Simulation summary

Task: estimate the HSE06 result for HfTiN2S (I4mm) (+1% biaxial strain in the (001) plane, other dimensions held).
Answer: calculated energy band gap 1.70 eV

Task: estimate the HSE06 result for ScPd2Ag (P4/mmm).
Answer: calculated energy band gap 0.00 eV

Q: What does evGW@r²SCAN give for Ga4GeP2Se (I-42m, no. 121)?
A: The calculated energy band gap is 1.73 eV.

Task: estimate the LDA result for Ni2Cu2InSn (I4mm).
Answer: calculated energy band gap 0.00 eV

Task: estimate the r²SCAN result for Zn3HgSe4 (Amm2).
Answer: calculated energy band gap 1.00 eV

Task: estimate the HISS+SOC result for BaRh2GeAs (I4mm, no. 107) (-1.5% biaxial strain in the (001) plane).
Answer: calculated energy band gap 0.00 eV

Task: estimate the r²SCAN0 result for hafnium(IV) silicate (I4_1/amd, no. 141) (-1% biaxial strain in the (110) plane).
Answer: calculated energy band gap 8.52 eV
As measured, unstrained HfSiO4 (amorphous) has a band gap of 6.0 eV.

Q: What does PBEsol give for Pb4S2SeTe (I-4m2, no. 119) (at 1.5 GPa)?
A: The calculated energy band gap is 0.00 eV.

Task: estimate the r²SCANh result for InGa4P2As3 (R3m, no. 160) (-1.2% biaxial strain in the (0001) plane).
Answer: calculated energy band gap 1.66 eV

Task: estimate the WC result for ZrLiSi (P-6m2, no. 187).
Answer: calculated energy band gap 0.00 eV

Q: What does HSE06 give for AlBP2 (P-4m2, no. 115)?
A: The calculated energy band gap is 1.29 eV.

Task: estimate the WC result for ScNi4Ga (F-43m).
Answer: calculated energy band gap 0.00 eV

Q: What does LDA give for Ga2AlNAs2 (Cm, no. 8)?
A: The calculated energy band gap is 0.00 eV.

Task: estimate the rev-vdW-DF2 result for beta-Li3N (P63/mmc).
Answer: calculated energy band gap 1.30 eV
Measurements on Li3N (P6/mmm) find a band gap of 2.2 eV (300 K).

Q: What does HISS+SOC give for L12 TaRh3 (Pm-3m, no. 221)?
A: The calculated energy band gap is 0.00 eV.

Q: What does HSE06 give for YRhPdIn (F-43m, no. 216)?
A: The calculated energy band gap is 0.00 eV.

Task: estimate the PBE0-1/3 result for BiSb3S6 (Pm, no. 6).
Answer: calculated energy band gap 1.97 eV

Q: What does DD-RSH-CAM give for bismuth indate (Pmc2_1, no. 26) (on the lattice of BiGaO3)?
A: The calculated energy band gap is 3.98 eV.

Task: estimate the DD-r²SCANH result for HgZn3Se2Te2 (Pm, no. 6).
Answer: calculated energy band gap 1.09 eV

Q: What does HSE06 give for AgTaW2Mo4 (P4/mmm, no. 123)?
A: The calculated energy band gap is 0.00 eV.

Task: estimate the WC result for Lu2HfN3 (P-3m1, no. 164) (on the lattice of Y2HfN3).
Answer: calculated energy band gap 0.00 eV

Task: estimate the HSE06 result for manganese aluminium boride MAB phase (Cmmm, no. 65).
Answer: calculated energy band gap 0.00 eV
When it is measured, the band gap is 0 eV (metallic, no gap).

Task: estimate the HSE06+D3(BJ) result for tantalum disulphide (R-3m, no. 166) (+4.5% shear strain between [11-20] and [1-100]).
Answer: calculated energy band gap 0.00 eV

Task: estimate the r²SCAN result for CsInBr3 (Fm-3m, no. 225).
Answer: calculated energy band gap 0.97 eV